Computed values

BiSbS3 (space group R3m), sheet, 1 layer
functional: DFT-LDA
remark: doubtful
valence band maximum below the vacuum level: 6.3 eV

β-vanadium pentoxide, free-standing 2D crystal, thickness 1 layer
functional: rev-vdW-DF2
valence band maximum below the vacuum level: 9.1 eV

NaBiTe2 (space group R3m), (11-20) surface, 10.5 Å film
functional: GGA-PBEsol
valence band maximum below the vacuum level: 5.0 eV

BiSb3Se6, neutral Se vacancy (site 1 of 6) in a sheet, 20-atom cell
functional: GGA-PBE
valence band maximum below the vacuum level: 4.9 eV

titanium orthosilicate (TiSiO₄) (space group No. 65), (100) surface, 15.7-Å-thick slab
functional: PW91
valence band maximum below the vacuum level: 7.6 eV

GaInSSe (space group No. 160), free-standing 2D crystal, thickness 1 layer
functional: rSCAN
remark: doubtful
valence band maximum below the vacuum level: 6.7 eV

reidite (ZrSiO4) (space group I41/a), (001) surface, 13.1 Å film
functional: GGA-PBEsol
valence band maximum below the vacuum level: 7.4 eV

AlBN₂, (11-20)-oriented film, around 7 Å in thickness, indices relative to the ordered structure's axes
functional: GGA-PBE
valence band maximum below the vacuum level: 4.9 eV

SnPbO₂ (space group No. 11), free-standing 2D crystal, 2-layer slab
functional: rev-vdW-DF2
valence band maximum below the vacuum level: 4.4 eV

3R-molybdenum disulfide (space group No. 160), free-standing 2D crystal, 2-layer slab
functional: GGA-PBEsol
remark: doubtful
valence band maximum below the vacuum level: 5.4 eV
experimental value: MoS2 (2H monolayer, P63/mmc): ionisation energy 6.02 eV (monolayer, UPS)

AlGa₂NAs₂ (010) (space group No. 44), 3.8-Å-thick slab
functional: GGA-PBE
valence band maximum below the vacuum level: 4.5 eV

BAl2As2Sb (space group Imm2), (100) surface, 7.8 Å film
functional: HSE06@PBE
valence band maximum below the vacuum level: 5.6 eV

H2NiO2 (space group P-3m1), sheet, 1 layer
functional: r²SCAN
valence band maximum below the vacuum level: 2.8 eV

BiMgK (100) (space group No. 129), 9.7-Å-thick slab
functional: HSE06@PBE
valence band maximum below the vacuum level: 3.7 eV

Na2LiN3O6 (space group Imm2), (010) surface, 10.3 Å film
functional: HSE06@PBE
valence band maximum below the vacuum level: 6.5 eV

CdCl2-type nickel iodide, free-standing 2D crystal, 2-layer slab
functional: rev-vdW-DF2
remark: not the ground state
valence band maximum below the vacuum level: 5.3 eV

Sb2Se3, sheet
functional: r²SCAN
valence band maximum below the vacuum level: 5.8 eV

hexagonal Na3Sb (space group P63/mmc), (0001) surface, 19.1 Å film
functional: GGA-PBEsol
valence band maximum below the vacuum level: 2.8 eV
experimental value: Na3Sb (P63/mmc): ionisation energy 3.1 eV (film, effective photoemission threshold of photocathode)

zincblende aluminum phosphide (110) (space group No. 216), 11.7-Å-thick slab
functional: revPBE+D3(BJ)
valence band maximum below the vacuum level: 5.7 eV

antifluorite sodium selenide (110) (space group No. 225), 19.3-Å-thick slab
functional: r²SCAN
valence band maximum below the vacuum level: 4.8 eV

CdI2-type magnesium iodide, free-standing 2D crystal, 3-layer slab
functional: PBE+D3(BJ)
valence band maximum below the vacuum level: 6.3 eV

Sn₃S₂TeSe₃, free-standing 2D crystal
functional: HSE
remark: doubtful
valence band maximum below the vacuum level: 6.4 eV

LaSH (100) (space group No. 129), 16.3-Å-thick slab
functional: revPBE+D3(BJ)
valence band maximum below the vacuum level: 3.5 eV

Bi2Te3 (space group R-3m), sheet, 1 layer
functional: PBEsol+D3(BJ)
valence band maximum below the vacuum level: 5.3 eV
experimental value: Bi2Te3 (R-3m): ionisation energy 5.3 eV (photoemission threshold)